First-principles data

At the HSE06@PBE level, WSSe (space group R3m) shows a calculated smallest direct gap of 2.338 eV. In experiments on WSSe (alloy, P63/mmc), the optical gap is 1.77 eV (1 layer, micro-photoluminescence peak).
At the PBE+D3(BJ) level, trigonal Al₃PAs₂ (space group P3m1, No. 156) shows a calculated smallest direct gap of 2.026 eV.
At the HSE06@PBE level, the (010) surface of CdHgZnTe3 (space group Imm2) (9.2 Å film) shows a calculated smallest direct gap of 1.719 eV.
According to LDA, a 2D sheet of gamma-GaSe (1 layer) has a calculated smallest direct gap of 1.995 eV. In experiments on GaSe (R3m), the band gap is 3.5 eV (film, doped, 1 layer, 77 K, Scanning tunnelling spectroscopy).
At the GGA-PBE level, sphalerite-type CdSe (110) (12.9 Å film) shows a calculated smallest direct gap of 1.122 eV. Experiment gives bulk CdSe (sphalerite, F-43m) a band gap of 1.7 eV (300 K, direct).
According to B3LYP, tetragonal ordered Mg₀.₆Zn₀.₄O (space group I4/mmm, No. 139) has a calculated smallest direct gap of 5.323 eV.
At the r2SCAN+rVV10 level, a 2D sheet of monoclinic ordered PtS₀.₅Se₁.₅ (space group Pm, No. 6) (1 layer) shows a calculated smallest direct gap of 1.830 eV.
According to PBE+D3(BJ), the (110) surface of chalcopyrite CuInSe2 (space group I-42d) (6.1 Å film) has a calculated smallest direct gap of 0.971 eV. When bulk CuInSe2 (chalcopyrite, I-42d) is measured, the band gap is 1.0 eV (direct).